Calculated properties

Experiment gives MoWS2Se2 (alloy, P63/mmc) an optical gap of 1.74 eV (nanostructure, UV-Vis absorbance). Within GFN1-xTB (tight binding), MoWS2Se2 (P-3m1, no. 164) (-0.5% [1-100] uniaxial strain) (remark: doubtful: it relaxed to a cell whose proportions differ from the given one's by over 8%) is found to have a calculated minimum direct energy gap of 1.283 eV.

Within DFT-r2SCAN, NaBiO2 (R-3m) is found to have a calculated minimum direct energy gap of 2.033 eV.

In the lab, unstrained SrTiO3 (Pm-3m) shows a smallest direct gap of 3.85 eV (spectroscopic ellipsometry at room temperature). cubic SrTiO3 (Pm-3m) (-2.4% biaxial strain in the (110) plane) was studied in GLLB-SC, where its calculated minimum direct energy gap equals 4.042 eV.

Within DFT-PBEsol, magnesium metavanadate (C2/m, no. 12) (+1.6% uniaxial deformation along [100], cell otherwise fixed) is found to have a calculated minimum direct energy gap of 2.664 eV.

Cd3ZnS4 (P-43m) was studied in DFT-PBE, where its calculated minimum direct energy gap equals 1.422 eV.

Experimentally, BaF2 (Fm-3m) has a smallest direct gap of 11.0 eV (fluorite, single crystal, Γ15-Γ1 interband transition, above exciton peak, reflection spectra). Within DFT-HSE06, frankdicksonite (barium fluoride) is found to have a calculated minimum direct energy gap of 8.599 eV.

Within SCAN, HgCs2S2O6 (R-3m, no. 166) is found to have a calculated minimum direct energy gap of 2.319 eV.

zirconium disulfide (P-3m1, no. 164) (-0.5% equibiaxial strain in (0001)) was studied in GW (G0W0 from PBEsol), where its calculated minimum direct energy gap equals 2.330 eV.

Within DFT-HSE06, a nanosheet of Bi2Sb2SeTe5 is found to have a calculated minimum direct energy gap of 1.426 eV.

In the lab, unstrained ZrO2 (monoclinic, P21/c) shows a smallest direct gap of 5.3 eV (electron energy loss spectroscopy). monoclinic zirconia (P2_1/c, no. 14) (-1.5% equibiaxial strain in (010)) was studied in HSE06@PBE, where its calculated minimum direct energy gap equals 5.890 eV.

Within HSE06@PBE, calcium zirconate (P4mm, no. 99) is found to have a calculated minimum direct energy gap of 5.669 eV.

Within PBE0@PBE, trigonal lithium hexafluorozirconate (-1% equibiaxial strain in (0001)) is found to have a calculated minimum direct energy gap of 10.46 eV.

When ZnMgO2 (alloy, P63mc) is measured, the band gap is 4.5 eV (film). Within DFT-PBE, ZnMgO2 (Cm, no. 8) is found to have a calculated minimum direct energy gap of 1.921 eV.

AlB2N2P (P3m1, no. 156) was studied in revPBE, where its calculated minimum direct energy gap equals 1.157 eV.

Hf2LaKO6 (Amm2, no. 38) was studied in GW (G0W0 from PBEsol), where its calculated minimum direct energy gap equals 5.651 eV.

Experiment gives Cs2Te (Pnma) a band gap of 3.3 eV. Within DFT-HSE06, Cs2Te (Fm-3m) is found to have a calculated minimum direct energy gap of 2.941 eV.

HgZnTe2 (R3m) was studied in PBE0, where its calculated minimum direct energy gap equals 1.539 eV.

SnMgO2 (P2_1/m, no. 11) (-0.5% [010] uniaxial strain) was studied in revPBE+D3(BJ), where its calculated minimum direct energy gap equals 2.171 eV.

Within DFT-r2SCAN, GaBa2SbO6 (P4/mmm, no. 123) is found to have a calculated minimum direct energy gap of 0.828 eV.

Al5P3As2 (R3m, no. 160) (+1% [0001] uniaxial strain) was studied in HSEsol, where its calculated minimum direct energy gap equals 2.893 eV.

SnSiO4 (C2, no. 5) (+3% equibiaxial strain in (100)) was studied in HSE06@PBE, where its calculated minimum direct energy gap equals 3.959 eV.

MgGa2PbO6 (R-3) (at 3 GPa) was studied in DFT-HSE06, where its calculated minimum direct energy gap equals 3.608 eV.

GeBi2Sb2S7 (P3m1, no. 156) was studied in HSE06@PBE, where its calculated minimum direct energy gap equals 0.892 eV.

In the lab, YTaO4 (C2/c) shows an optical gap of 5.0 eV (single crystal, absorption edge from Tauc plots of polarized transmittance). Within PBE0@PBE, yttrium tantalate (Pmn2_1, no. 31) is found to have a calculated minimum direct energy gap of 6.960 eV.

Within HSE06@PBE, Sn2OH2 (C2/m, no. 12) is found to have a calculated minimum direct energy gap of 0.784 eV.

Within DFT-PBEsol, Li2NbBiO6 (R3) (-2% biaxial strain in the (0001) plane) is found to have a calculated minimum direct energy gap of 1.650 eV.

MoW3S2Se6 (P3m1, no. 156) ((0001) in-plane biaxial strain of +1.6%, no out-of-plane cell relaxation) was studied in GFN1-xTB (tight binding) (remark: doubtful: the gap is so narrow that the bands may be crossed or inverted), where its calculated minimum direct energy gap equals 0.310 eV.

Ga2In3P5 (R3m, no. 160) was studied in DFT-PBEsol, where its calculated minimum direct energy gap equals 0.656 eV.

In the lab, SbTaO4 (Pna21) shows a band gap of 3.7 eV (powder, diffuse reflectance). Within DFT-PBEsol, SbTaO4 (Cmmm, no. 65) is found to have a calculated minimum direct energy gap of 0.999 eV.

zincblende SiSn was studied in rev-vdW-DF2, where its calculated minimum direct energy gap equals 0.455 eV.

Within DFT-PBEsol, Sc2Ge2Se2S3 (P3m1, no. 156) (-1% equibiaxial strain in (0001)) is found to have a calculated minimum direct energy gap of 0.915 eV.

Within DFT (LDA), SrTiO2Se (Pmm2) is found to have a calculated minimum direct energy gap of 1.085 eV.